Calculations on orthorhombic PdZr (#63) with vdW-DF2 yield a V/N of 20.7 Å^3/atom.

With rev-vdW-DF2, we obtain for orthorhombic PdI2O6 (#61) a V/N of 14.6 Å^3/atom. Measurements on PdI2O6 (Pbca) find a volume of 14.76 Å³/atom (293 K, diffraction).

With vdW-DF2, we obtain for spinel Ge3N4 a V/N of 11.0 Å^3/atom.

Calculations on orthorhombic FeLa4Sb2S10 (#57) with r²SCAN+D3 yield a V/N of 22.3 Å^3/atom. As measured, it has a volume of 22.43 Å³/atom (293 K, diffraction).